First-principles data

Calculations on La2SnTe (R-3m) with PBEsol+SOC yield a DOS within ~0.2 eV of EF of 0.301 states/eV per atom. Calculations on Ag3AuInSn (P3m1) with HSE yield a DOS within ~0.2 eV of EF of 0.273 states/eV per atom. Calculations on Y2AlSi2 (Immm) with DFT-LDA yield a DOS within ~0.2 eV of EF of 0.496 states/eV per atom. Calculations on lithium monosilicide (P3m1) with MN15-L yield a DOS within ~0.2 eV of EF of 0.054 states/eV per atom. With r2SCAN+rVV10, we obtain for tetracobalt nitride (Pm-3m) (-3% equibiaxial strain in (111)) a DOS within ~0.2 eV of EF of 0.763 states/eV per atom, a DOS spin polarization near EF of -73.21 %, a largest atomic spin magnetic moment of 2.100 μ_B, an E_strained − E_unstrained of 16.82 meV atom⁻¹ and an average in-plane stress (σxx + σyy)/2 (tensile > 0) of -11.05 GPa. In experiments on Co4N (Pm-3m), the ordered moment is 1.48 μB (film, for Co, 300 K, XMCD). With LAK, we obtain for Nb2Ni (I4/mcm) (+2.4% biaxial strain in the (100) plane) a DOS within ~0.2 eV of EF of 1.021 states/eV per atom. With optB88-vdW, we obtain for In3P2As (P-3m1) a DOS within ~0.2 eV of EF of 0.514 states/eV per atom. Calculations on TaW2ReP4 (C2) with GGA-PBEsol yield a DOS within ~0.2 eV of EF of 0.411 states/eV per atom, a G_Hill of 138.6 GPa, a Hill Young's modulus EH of 350.9 GPa, a Poisson's ratio (Voigt–Reuss–Hill average) of 0.266, a longitudinal wave speed cL in a polycrystal of 5.926 km/s and a shear sound speed (polycrystalline) of 3.345 km/s. With HISS, we obtain for HfCuRhIn (F-43m) a DOS within ~0.2 eV of EF of 0.468 states/eV per atom and an avg. Fermi velocity vF of 5.415 10⁵ m/s. With N12, we obtain for PtAg5 (Cmmm) a DOS within ~0.2 eV of EF of 0.262 states/eV per atom. Calculations on Sc2AgZn (Cmcm) with r²SCAN yield a DOS within ~0.2 eV of EF of 0.679 states/eV per atom. With GGA-PBEsol, we obtain for HfNb2C2 (R-3m) a DOS within ~0.2 eV of EF of 0.283 states/eV per atom, a G_Hill of 136.1 GPa, a Hill Young's modulus EH of 343.1 GPa, a C11 of 447.6 GPa, a C12 of 122.7 GPa and a C13 of 138.6 GPa. With optB88-vdW, we obtain for Ag3Zn (Pm-3m) a DOS within ~0.2 eV of EF of 0.278 states/eV per atom and an avg. Fermi velocity vF of 11.68 10⁵ m/s. Calculations on Pb4GeSn3 (Cmm2) with MGGAC yield a DOS within ~0.2 eV of EF of 0.109 states/eV per atom. With HSE, we obtain for TiCu2Al (Fm-3m) a DOS within ~0.2 eV of EF of 0.325 states/eV per atom and an avg. Fermi velocity vF of 6.672 10⁵ m/s. With optPBE-vdW, we obtain for AuCu5Al2 (I4/mmm) a DOS within ~0.2 eV of EF of 0.328 states/eV per atom.